Calculated properties

NaLaSn2O6 (Fm-3m)
functional: PBE
remark: doubtful
volume: 13.5 Å³ per atom

W4MoC5 (Cm), -3% uniaxial strain along [010]
functional: r2SCAN
volume: 10.3 Å³ per atom

ordered Zr0.5Hf0.5O2 (P-4m2)
functional: PW91
volume: 11.4 Å³ per atom

ordered In0.5Ga0.5Te (I222), -4.5% biaxial strain in the (001) plane
functional: PBE
volume: 29.9 Å³ per atom

SnSi6Ge7 (C2), -0.5% biaxial strain in the (100) plane
functional: PBEsol
volume: 22.0 Å³ per atom

ordered CdSe0.5Te0.5 (R3m), -2% biaxial strain in the (0001) plane
functional: PBE+D3(BJ)
volume: 31.3 Å³ per atom

AlBN2 (P3m1), -2.4% biaxial strain in the (0001) plane
functional: WC
volume: 7.9 Å³ per atom

ordered Mg0.25Cd0.5Zn0.25Te (Pm), at 1.5 GPa
functional: PET-OMAD-S (machine-learned potential)
volume: 31.3 Å³ per atom

Bi5Sb3 (R3m), at 1.5 GPa
functional: LDA
volume: 31.1 Å³ per atom

cubic TlCsCl3 (Fm-3m), +1.5% uniaxial strain along [111]
functional: SevenNet-0 (machine-learned potential)
volume: 36.3 Å³ per atom

rock-salt TaC (Fm-3m)
functional: r2SCAN
volume: 11.1 Å³ per atom
measured: volume 11.04 Å³/atom (diffraction)

FeNi3 (I4/mmm), +1.5% uniaxial strain along [110]
functional: MACE-MPA-0 (machine-learned potential)
volume: 11.3 Å³ per atom
measured: unstrained FeNi3 (Pm-3m): volume 11.14 Å³/atom (diffraction)

AgKBr2 (P-3m1), at 2 GPa
functional: PET-OMat-S (machine-learned potential)
volume: 28.3 Å³ per atom

InSc2N3 (Immm), -3.6% uniaxial strain along [100]
functional: PBE
volume: 11.8 Å³ per atom

wurtzite AgBr
functional: PBEsol
volume: 28.9 Å³ per atom
measured: AgBr (Fm-3m): volume 24.07 Å³/atom (diffraction)

hcp Co (P63/mmc), -1.5% biaxial strain in the (0001) plane
functional: SevenNet-l3i5 (machine-learned potential)
volume: 10.5 Å³ per atom
measured: unstrained Co (P63/mmc): volume 11.07 Å³/atom (diffraction)